First-principles data

- Ag2Cr3Se5STe (P31m): MACE-MPA-0 (machine-learned potential) (remark: doubtful: the cell and its end members may not have kept one structure) excess enthalpy over a mechanical mixture of P-62m Ag2Cr3S6Te and P-62m Ag2Cr3Se6Te -5.930 meV atom⁻¹
- Ti2Mo3 (C2/m), (100) surface, 12.7 Å film: EAM (force field) E_surf 1.7 J m⁻²
- TiTaSi4 (F222), V(Ti)[0] defect, supercell size: 36 atoms: GGA-PBE DOS near E_F (about ±0.4 eV) 0.314 states/eV per atom
- TiVP4O14 (P1): GGA-PBE mass density 2.776 g/cm3, mean nearest-neighbor separation 1.576 Å, unit-cell parameter a 4.890 Å, b 6.957 Å, cell length c 8.130 Å, avg. distance from V to its 6 NNs 1.933 Å
- dhcp Co, (0001)-oriented surface, slab thickness = 4.0 Å: r²SCAN vacuum work function 5.0 eV [experimental value: Co (hcp, P63/mmc): work function = 5.1 eV ((0001) face, 300 K, photoemission)]
- ScAlN2 (Pmmn), (010) surface, 4.4 Å film: HSE calculated direct band gap 2.790 eV
- Ba2SnPbO6, (100) slab, ca. 9 Å thick: r²SCAN conduction band minimum below the vacuum level 5.2 eV
- 3R-MoSe2 (R3m), nanosheet, 1-layer-thick film: PBE+D3(BJ) ionization potential (IP) 5.3 eV
- chalcopyrite CuGaSe2 (I-42d): LDA (remark: doubtful: it includes the strain energy of another functional's geometry) heat of formation -0.4 eV per atom [experimental value: formation enthalpy = -316.6 kJ/mol]
- ZrPtSe4 (P-3m1), In(Pt) defect, 1 out of 4: PBE+D3(BJ) ΔE_sub 0.5 eV
- NaLiH4N2 (Fdd2), (010)-oriented surface, slab thickness = 6.3 Å: PBEsol+D3(BJ) calculated electronic band gap 2.3 eV
- GaAs: GGA-PBEsol calculated gap between the highest occupied and lowest unoccupied levels 0.018 eV
- InAlAs2 (P-3m1), (10-10)-oriented surface, slab thickness = 6.7 Å: LDA calculated electronic band gap 0.0 eV
- CoPdSi2 (P21), (001) surface, 14.0 Å film: GGA-PBE vacuum work function 4.8 eV
- Ga4TeSeS2 (P3m1), Bi(Se) defect, 1 out of 4: PBE+D3(BJ) ΔE_sub 2.1 eV
- Al3P2As (P3m1), (11-20) surface, 7.9 Å film: AM05 ionization potential (IP) 5.4 eV
- ZnSiN2 (P3m1), V(N)[0] defect (next to 1 Si), supercell size: 36 atoms: PBE+D3(BJ) (remark: doubtful) M_tot per cell 1 μB
- Ga3P2Sb (Imm2), (010)-oriented surface, slab thickness = 6.1 Å: RPBE E_surf 0.6 J m⁻²
- W3MoSe4Te4 (Pm): PBE+D3(BJ) orientationally averaged effective hole mass (harmonic average) 1.151 m_e
- GaAl3As4 (Pm), V(Al)[0] defect (site 3 of 6), 32-site supercell, all Δμ = 0 relative to the elemental phases: SevenNet-0 (machine-learned potential) energy of formation 2.4 eV
- NaSbSSe (R3m): r²SCAN average electron effective mass 0.22 m_e
- alpha-Ga2O3, (0001)-oriented surface, slab thickness = 9.0 Å: GGA-PBEsol conduction band minimum below the vacuum level 4.1 eV [experimental value: Ga2O3 (C2/m): electron affinity = 4 eV]
- calcite (CaCO3): revTPSS calculated widest band gap in the vicinity of the Fermi level 5.395 eV, calculated gap between the highest occupied and lowest unoccupied levels 5.395 eV
- alpha-LiAlO2 (R-3m), (11-20)-oriented surface, slab thickness = 5.7 Å: GGA-PBE mean nearest-neighbor separation 1.854 Å, distance between the top and bottom atomic planes of the slab 4.300 Å, minimum interatomic distance 1.778 Å